DFT results

## In5AlP6 in Pm
PET-MAD-S 1.6+D3(BJ) (machine-learned potential) results
Hill-averaged shear modulus GH: 32.27 GPa
modulus of elasticity (Hill average): 83.74 GPa

## HfWN2 in P-6m2
LAK results
remark: doubtful: it includes the strain energy of another functional's geometry
formation energy from the elements: -0.82 eV/atom

## Zr3Al3C5 in P6_3/mmc
r2SCAN+SOC results
V/N: 12.2 Å^3/atom

## B2 NiMn in Pm-3m, +3% shear strain between [001] and [110]
WC results
total magnetic moment per atom: 2.17 μ_B/atom

## SmPd2Ga2 in I4/mmm, -1.6% [100] uniaxial strain
PBE results
unit-cell parameter c: 10.93 Å
calculated density: 8.554 g/cc
mean nearest-neighbour distance: 2.683 Å
shortest Pd nearest-neighbour distance: 2.537 Å
largest Pd–ligand distance in the first coordination shell: 2.546 Å
average lateral strain: 0.601 %
expt.: unstrained SmPd2Ga2 (I4/mmm): a = 4.217, c = 10.414 Å (298 K, diffraction)

## InScAl2N4 in Pm, at the lattice parameters of InGaAl2N4
PBE results
calculated Eg: 2.25 eV

## TiNb in R-3m, at 5 GPa
PBE results
near-Fermi-level density of states (DOS, window half-width ≈ 0.2 eV): 1.581 states/eV per atom
average Fermi velocity: 4.053 10⁵ m/s

## Cs2PbSnBr6 in P4/m
PET-OMat-S+D3(BJ) (machine-learned potential) results
lowest zone-center optical phonon frequency (negative if imaginary): -29.20 1/cm

## α-quartz SiO2 in P3121, -3% biaxial strain in the (0001) plane, other dimensions held
Tersoff (force field) results
total energy per atom referenced to zero strain: 13.10 meV/atom
half-trace of the in-plane stress tensor (compression negative): -5.393 GPa

## Hf2Sn2PI in P4mm
PBE results
lowest zone-center optical phonon frequency (negative if imaginary): 54.43 1/cm

## HfSi3C2Ge2 in R3m
PET-OMat-S (machine-learned potential) results
formation energy from the elements: 0.11 eV/atom

## V9Re4As in P6_3/mmc
PBE results
V/N: 14.9 Å^3/atom

## Mg3ZnO4 in Pm-3m
PBE results
calculated density: 4.297 g/cc
mean nearest-neighbour distance: 2.138 Å
unit-cell edge length a: 4.276 Å
minimum pair distance r_min around Zn sites: 2.138 Å

## Zr4SSe7, 2D slab, biaxial in-plane strain ε = +3%
HSE06@PBE results
calculated Eg: 1.78 eV

## tetragonal Ruddlesden-Popper Sr3Hf2O7 in I4/mmm
r2SCAN results
V/N: 14.6 Å^3/atom

## Sn3Ge4Si3 in Cm
PBE results
unit-cell edge length a: 13.88 Å
cell parameter along the b axis: 4.205 Å
unit-cell parameter c: 10.29 Å
calculated density: 4.636 g/cc
mean nearest-neighbour distance: 2.523 Å
β (conventional cell): 119.4 deg

## W2MoO9 in Cmmm, biaxial ε∥ = +1.5%, (001) plane
PBEsol results
total energy per atom referenced to zero strain: 8.887 meV/atom
half-trace of the in-plane stress tensor (compression negative): 6.529 GPa

## Tc2N3F3 in C2
rev-vdW-DF2 results
formation energy from the elements: -0.86 eV/atom

## Ag7In3 in P3m1, -0.8% [0001] uniaxial strain
LDA (VWN) results
near-Fermi-level density of states (DOS, window half-width ≈ 0.2 eV): 0.352 states/eV per atom

## Pd2Ge in P63/mmc, at 5 GPa
PBE results
near-Fermi-level density of states (DOS, window half-width ≈ 0.2 eV): 0.524 states/eV per atom

## dhcp La, initial space group P63/mmc
PBEsol results
V/N: 34.2 Å^3/atom
expt.: volume = 37.42 Å³/atom (diffraction)

## orthorhombic MgGeN2
PET-OMAD-S (machine-learned potential) results
V/N: 11.8 Å^3/atom

## GaAl2PAs2 in Imm2
GFN1-xTB (tight binding) results
V/N: 22.1 Å^3/atom

## Cd2Hg3ZnTe6 in P3m1, P3m1 order with 40% unlike pairs
PET-OMAD-S (machine-learned potential) results
energy relative to the P3m1 ordering with 20% unlike pairs: 0.667 meV/atom

## MgMnO3 in R-3
r2SCAN results
total magnetic moment per atom: 0.00 μ_B/atom

## W5Mo2 in Fmmm, biaxial ε∥ = +1.5%, (001) plane
EAM (force field) results
V/N: 16.1 Å^3/atom

## BaAu2Se4 in I41/a
LDA results
formation energy from the elements: -0.60 eV/atom

## Li2Co3NbO8 in R-3m, -3% [1-100] uniaxial strain
PBE results
conduction-band effective mass: 1.25 m0

## TaTiCN in R3m
revPBE results
V/N: 10.7 Å^3/atom

## NaBa4V3O12 in Im-3m
PBE+U results
V/N: 13.3 Å^3/atom

## Pb3ZrTi2O9 in Cmm2
r2SCAN+rVV10 results
remark: doubtful
conduction-band effective mass: 1.19 m0

## InGa3Al2P6 in Cm
PET-MAD-S 1.6 (machine-learned potential) results
lowest zone-center optical phonon frequency (negative if imaginary): 61.58 1/cm